Calculated properties

| compound | space group | case | experiment | functional | result |
|---|---|---|---|---|---|
| cubic NaLi3H4 | No. 221 | - | - | PET-OMAD-S (machine-learned potential) | Hill shear modulus 22.37 GPa; Young's modulus E in the Hill approximation 56.36 GPa; maximum zone-centre phonon frequency ω_max of the modelled cell 1094 1/cm; Poisson's ratio ν_H in the Hill approximation 0.260; longitudinal sound speed in the polycrystalline material 8.185 km/s; S-wave velocity of the polycrystalline material 4.664 km/s |
| rocksalt tantalum monocarbide | - | under an applied pressure of 4 GPa | TaC (B1, Fm-3m) at ambient pressure: shear modulus 220 GPa (300 K), C11 595 GPa (single crystal, ultrasonics), C12 150 GPa (single crystal, neutron data), C44 190 GPa (single crystal, neutron data); TaC (Fm-3m) at ambient pressure: Young's modulus 560 GPa, Poisson's ratio 0.24 (298 K) | PET-OMAD-S (machine-learned potential) | Hill shear modulus 160.5 GPa; Young's modulus E in the Hill approximation 413.3 GPa; elastic stiffness constant C11 700.2 GPa; elastic stiffness constant C12 135.6 GPa; elastic stiffness constant C44 107.9 GPa; Poisson's ratio ν_H in the Hill approximation 0.287 |
| pyrite-type osmium ditelluride | - | - | - | PET-OMAD-S (machine-learned potential) | Hill shear modulus 81.67 GPa; Young's modulus E in the Hill approximation 203.2 GPa; elastic stiffness constant C11 261.5 GPa; elastic stiffness constant C12 68.02 GPa; elastic stiffness constant C44 72.93 GPa; Poisson's ratio ν_H in the Hill approximation 0.244 |
| PbSiGe2 | P-4m2 | - | - | PET-OMAD-S (machine-learned potential) | Hill shear modulus 24.46 GPa; Young's modulus E in the Hill approximation 63.83 GPa; elastic stiffness constant C11 90.35 GPa; elastic stiffness constant C12 35.85 GPa; elastic stiffness constant C13 39.70 GPa; elastic stiffness constant C33 79.62 GPa |
| cubic LuIn3 | No. 221 | - | - | PET-OMAD-S (machine-learned potential) | Hill shear modulus 19.61 GPa; Young's modulus E in the Hill approximation 53.28 GPa; elastic stiffness constant C11 80.59 GPa; elastic stiffness constant C12 53.88 GPa; elastic stiffness constant C44 25.37 GPa; Poisson's ratio ν_H in the Hill approximation 0.358 |
| rhombohedral zinc germanium nitride | No. 166 | +1% (0001) biaxial strain | - | DFT (PBEsol) | Hill shear modulus 93.82 GPa; Young's modulus E in the Hill approximation 243.6 GPa; elastic stiffness constant C11 410.5 GPa; elastic stiffness constant C12 116.5 GPa; elastic stiffness constant C13 88.48 GPa |
| trigonal GaAlP2 | No. 156 | - | - | DFT (PBEsol) | Hill shear modulus 47.76 GPa; Young's modulus E in the Hill approximation 120.8 GPa; elastic stiffness constant C11 155.9 GPa; elastic stiffness constant C12 57.03 GPa; elastic stiffness constant C13 41.01 GPa |
| Na4I3Br | Pm-3m | - | - | DFT (PBEsol) | Hill shear modulus 9.59 GPa; Young's modulus E in the Hill approximation 24.39 GPa; maximum zone-centre phonon frequency ω_max of the modelled cell 145.4 1/cm; energy of mixing ΔE_mix (reference states: NaI and NaBr, both in space group Fm-3m) 14.58 meV per atom; Poisson's ratio ν_H in the Hill approximation 0.272; longitudinal sound speed in the polycrystalline material 2.893 km/s |
| tetragonal InGaN2 | No. 115 | +2% (110) biaxial strain | - | DFT (PBEsol) | Hill shear modulus 72.56 GPa; Young's modulus E in the Hill approximation 187.0 GPa; strain energy per atom 5.842 meV per atom; direction-averaged in-plane stress σ_ip (positive for tension) 3.475 GPa; Poisson's ratio ν_H in the Hill approximation 0.289; longitudinal sound speed in the polycrystalline material 6.118 km/s |
| trigonal InAlNSb | No. 156 | - | - | PET-OMAD-S (machine-learned potential) | Hill shear modulus 15.78 GPa; Young's modulus E in the Hill approximation 43.91 GPa; elastic stiffness constant C11 87.56 GPa; elastic stiffness constant C12 65.64 GPa; elastic stiffness constant C13 41.07 GPa; elastic stiffness constant C33 139.9 GPa |
| α-copper gallium oxide | - | under an applied pressure of 10 GPa | - | DFT (PBEsol) | Hill shear modulus 61.09 GPa; Young's modulus E in the Hill approximation 167.1 GPa; elastic stiffness constant C11 295.9 GPa; elastic stiffness constant C12 116.1 GPa; elastic stiffness constant C13 142.7 GPa |
| orthorhombic MoWSi4 | No. 65 | - | - | r2SCAN meta-GGA | Hill shear modulus 202.5 GPa; Young's modulus E in the Hill approximation 468.0 GPa; Drude ħω_p (rms average over x, y and z) 2.513 eV; orientation-averaged ρλ product 55.03 10⁻¹⁶ Ω m²; Poisson's ratio ν_H in the Hill approximation 0.156; longitudinal sound speed in the polycrystalline material 7.827 km/s |
| WMoC | R3m | - | - | SevenNet-l3i5 (machine-learned potential) | Hill shear modulus 76.87 GPa; Young's modulus E in the Hill approximation 208.3 GPa; elastic stiffness constant C11 325.8 GPa; elastic stiffness constant C12 180.3 GPa; elastic stiffness constant C13 193.2 GPa; elastic stiffness constant C33 380.6 GPa |
| tetragonal Mg2HgSSe2 | No. 119 | - | - | PET-OMat-S (machine-learned potential) | Hill shear modulus 16.68 GPa; Young's modulus E in the Hill approximation 44.70 GPa; elastic stiffness constant C11 75.03 GPa; elastic stiffness constant C12 27.92 GPa; elastic stiffness constant C13 40.18 GPa; elastic stiffness constant C33 54.84 GPa |
| zinc-blende InAs | F-43m | at 3 GPa | InAs (F-43m) at ambient pressure: shear modulus 29.5 GPa (isotropic average of measured elastic constants), Young's modulus 76 GPa (polycrystal), C11 83.3 GPa, Poisson's ratio 0.282 (isotropic average of measured elastic constants); InAs (cubic, F-43m) at ambient pressure: C12 46.4 GPa; InAs (zincblende, F-43m) at ambient pressure: C44 39.5 GPa | PET-OMAD-S (machine-learned potential) | Hill shear modulus 24.99 GPa; Young's modulus E in the Hill approximation 66.69 GPa; elastic stiffness constant C11 87.38 GPa; elastic stiffness constant C12 56.97 GPa; elastic stiffness constant C44 34.86 GPa; Poisson's ratio ν_H in the Hill approximation 0.334 |
| perovskite potassium magnesium trifluoride | - | - | shear modulus 48.86 GPa (cubic perovskite, 298 K, Hill average of single-crystal elastic constants, ultrasonic pulse), C11 138 GPa, C12 44.1 GPa (298 K, ultrasonic pulse superposition), C44 49.83 GPa | DFT (PBEsol) | Hill shear modulus 47.95 GPa; Young's modulus E in the Hill approximation 118.5 GPa; elastic stiffness constant C11 142.1 GPa; elastic stiffness constant C12 41.05 GPa; elastic stiffness constant C44 46.30 GPa; maximum zone-centre phonon frequency ω_max of the modelled cell 499.8 1/cm |